With rev-vdW-DF2, we obtain for orthorhombic VTa5 (space group Cmmm) a DOS near E_F (about ±0.2 eV) of 1.467 states/eV per atom.

Calculations on monoclinic Sr2Sb2O2S3 (space group C2/m) with HSE06 yield a computed minimum direct band gap of 1.744 eV. When Sr2Sb2O2S3 (P21/c) is measured, the band gap is 2.44 eV (powder, diffuse reflectance).

With PET-OMat-S+D3(BJ) (machine-learned potential), we obtain for tetragonal FeO4 (space group I-42m) (under 6 GPa pressure) (remark: without LO-TO splitting) a highest phonon wavenumber at q = 0 (without LO–TO splitting) of 811 cm^-1.

Calculations on tetragonal Cs2GeCl4Br2 (space group I4/mmm) with PET-MAD-S 1.6 (machine-learned potential) (remark: without LO-TO splitting) yield a highest phonon wavenumber at q = 0 (without LO–TO splitting) of 282 cm^-1.

With PBEsol, we obtain for cubic GaAgSr2 (space group Fm-3m) a K_0 of 34 GPa.

With PBEsol, we obtain for cubic CoMn3 (space group Pm-3m) (remark: doubtful) an atomic volume of 10 Å3/atom.

With rSCAN, we obtain for WP (space group I41md) (remark: doubtful: it includes the strain energy of another functional's geometry) a heat of formation of -0.4 eV atom⁻¹.

Calculations on cubic SnPtScLi (space group F-43m) with PBEsol yield a heat of formation of -1.0 eV atom⁻¹.

Calculations on cubic ordered Mg0.25Zn0.75Se (space group P-43m) with PBEsol yield a stiffness matrix element C44 of 32.87 GPa, a Poisson's ratio ν_H in the Hill approximation of 0.326, a polycrystalline longitudinal sound velocity of 4.398 km s⁻¹, a transverse acoustic velocity v_T in polycrystalline form of 2.235 km s⁻¹ and a θ_D from elastic constants of 261.0 K.

With HSE06, we obtain for tetragonal Al3ZnBa (space group I4mm) a K_0 of 53 GPa.

With PBEsol, we obtain for TaTi2CN2 (space group Cm) a K_0 of 282 GPa.

Calculations on monoclinic PdCo4Ni (space group P2/m) with PET-OMat-S (machine-learned potential) yield a heat of formation of 0.0 eV atom⁻¹.